At the r²SCAN level, KZr5S8 in C2/m shows a modulus of rigidity of 32 GPa and a Young's modulus of elasticity of 82 GPa.

According to r²SCAN, Ni5Pd4 in I4/mmm has a magnetic moment of 0.61 μB per atom.

According to r2SCAN, harmonic, BaPt in Cmcm has a maximum phonon frequency (r2SCAN) of 125 cm-1, a min. cell-doubling phonon freq. (r2SCAN, imaginary as negative) of 33 cm-1, an upper-to-lower edge frequency ratio of the lowest phonon band gap (r2SCAN, 1 if no gap) of 1, a square root of the one-axis MSD of platinum atoms at 0 K calculated with the r²SCAN functional of 0.03993 Å, a ⟨F⟩_Pt (r²SCAN) of 48 N/m and a square root of the one-axis MSD of platinum atoms at 298 K calculated with the r²SCAN functional of 0.123 Å.

According to r2SCAN+U, at 300 K with vibrations, hexagonal FeInO3 has a r2SCAN+U volume at 300 K including vibrational effects of 11.93 Å³ per atom. Measurements on it find a volume of 11.67 Å³/atom (296 K, diffraction).

At the r²SCAN level, NbMo4 in C2/m shows a bulk elastic modulus of 253 GPa.

According to HSE06, CePa2O7 in R-3m has a computed min. direct gap of 3.02 eV.

According to r²SCAN, α-quartz BeF2 in P3121 has a mean atomic volume of 10.8 Å³ per atom. Experimentally, it has a volume of 11.21 Å³/atom (100 K, diffraction).

According to r2SCANh, cubic gallium monophosphide (remark: without LO-TO splitting) has an ω_max(Γ) of 364 cm-1. In the lab, it shows a highest zone-centre phonon of 366 cm⁻¹ (300 K, infrared reflectivity).